DFT results

1. copper(I) chromite [P6₃/mmc], moments aligned ↑↑↓↓: LDA+U largest atomic spin magnetic moment 2.503 μ_B, ΔE relative to the FM-initialised state -0.047 meV per Cr atom [measured: CuCrO2 (R-3m): ordered moment 2.8 μB (single crystal, for Cr, 5 K, neutron diffraction)]
2. Cs3RhF6 [Fm-3m]: PET-MAD-S 1.6 (machine-learned potential) K0 36 GPa
3. Al₄As₄GaP [R3m]: HSE06 calculated VBM–CBM gap 1.95 eV
4. AlAs₃Ga₂In₃Sb₃ [P31m]: GGA-PBEsol cell volume per atom 28.5 A^3/atom
5. Mg₂Ni₃Si Laves phase: TM density of states within about 0.2 eV of the Fermi energy 0.395 states/eV per atom
6. La₂ScSn₂ [Immm]: GGA-PBEsol (remark: without LO-TO splitting) maximum zone-center phonon frequency (no LO-TO splitting) 236 cm-1
7. B19 IrW, +2.4% axial strain in the [001] direction: optB88-vdW (remark: doubtful) Fermi-surface average of vF 5.231 10⁵ m/s
8. Ca₂NSbZn [P2₁/m]: HSE06 calculated VBM–CBM gap 0.82 eV
9. Sr3Sb2O8 [R-3m], -2% biaxial strain in the (0001) plane: GGA-PBEsol (remark: doubtful) hole effective mass (harmonic mean over directions) 1.993 m_0
10. tin(II) selenide [P2₁/m]: SOGGA (remark: doubtful) electron band mass 0.11 m_0
11. AgCu₂Ga [P4/mmm], lattice parameters set to AuCu₂Ag values: HSE06 K0 85 GPa
12. 21R-SiC [R3m], at 4 GPa: revTPSS hole effective mass (harmonic mean over directions) 0.628 m_0 [measured: SiC (phase not stated) at ambient pressure: hole mass 1 m_e (mean value)]
13. BiCa₂NbO₆ [C2/m]: DD-RSH-CAM calculated VBM–CBM gap 3.51 eV
14. TiMoS2Se2 [P3m1]: GFN1-xTB (tight binding) (remark: doubtful: it relaxed to a cell whose proportions differ from the given one's by over 8%) cell volume per atom 18.6 A^3/atom
15. wurtzite tin monocarbide: HSE06 calculated VBM–CBM gap 1.80 eV
16. Cu₇Si₂ [P3̄m1]: r²SCAN reflectivity at 589 nm 41.89 %, real part of the complex refractive index at 589 nm 2.175, imaginary part of the refractive index at 589 nm 2.211, imaginary part of the refractive index at 193 nm 1.953
17. manganese monoxide [Cm], under 4 GPa pressure: r²SCAN (remark: doubtful) calculated VBM–CBM gap 0.56 eV [measured: MnO (manganosite, Fm-3m) at ambient pressure: band gap 3.6 eV]
18. BaCuMnTe₃ [P2₁/m]: SOGGA density of states within about 0.4 eV of the Fermi energy 0.451 states/eV per atom, degree of spin polarisation around EF 65.00 %, largest atomic spin magnetic moment 3.744 μ_B
19. Cl₆OSTi [P1̄], biaxially strained by -3% in the (001) plane, cell otherwise fixed: HSEsol calculated minimum vertical band gap 3.609 eV
20. FeCo3N [Pm-3m]: PET-OMat-S (machine-learned potential) K0 214 GPa
21. Pd4NiAuIn6 [I4/mmm]: GGA-PBEsol cell volume per atom 17.2 A^3/atom
22. BeSe₂Zn [P1]: MACE-MPA-0 (machine-learned potential) cell volume per atom 20.5 A^3/atom
23. Al₇As₄PSb₂ [R3m]: GGA-PBEsol (remark: without LO-TO splitting) maximum zone-center phonon frequency (no LO-TO splitting) 428 cm-1
24. TiCl2 [Fmm2], -0.5% biaxial strain in the (010) plane: HSE06+D3 calculated minimum vertical band gap 1.688 eV, strain energy 0.864 meV/atom, half-trace of the in-plane stress tensor (compression negative) -0.937 GPa